ScAgIn2 in Pm-3m; r2SCAN; density of states within about 0.4 eV of the Fermi level: 0.501 states/eV per atom; energy relative to the Fm-3m order: -17.00 meV/atom
TiWRu3Co2Ni in I212121, at 4 GPa; r2SCAN; longest distance from Ru to its first shell of neighbours: 2.676 Å; change in volume: -1.395 %
MgZrO3 in R-3c; MACE-MPA-0 (machine-learned potential); volume: 12.5 Å³ per atom
W5Ge in Cmmm; r2SCAN; volume: 15.6 Å³ per atom
CsLiTeBr4Cl2 in C2; LDA (remark: doubtful); hole mass (harmonic mean over directions): 8.491 m_e
Mn2Fe3Pt3 in R3m; PBEsol+DMFT; largest lasting moment of a d shell in the paramagnet: 3.421 μB; largest instantaneous moment of a d shell: 3.615 μB
Sc2Te3 in Fddd, +1.5% biaxial strain in the (100) plane; r²SCANh; calculated smallest direct gap: 0.815 eV
UAsS in I4/mmm; HISS; largest spin moment on one atom: 2.405 μB [measured: UAsS (P4/nmm): ordered moment 1.24 μB (for U, 4 K, neutron powder diffraction)]
MoNi5 in P-62m; WC; density of states within about 0.2 eV of the Fermi level: 1.151 states/eV per atom
IrCo2RuSi4 in Pmmm, at 15 GPa; TPSS; density of states within about 0.2 eV of the Fermi level: 0.394 states/eV per atom
Hf5C4O in Immm; r2SCAN; volume: 12.4 Å³ per atom
Sn8GePb7 in P-4, biaxially strained by -2.4% in the (110) plane, cell otherwise fixed; PET-MAD-S 1.6 (machine-learned potential); energy relative to the unstrained cell: 12.47 meV/atom; mean in-plane stress, positive in tension: -2.338 GPa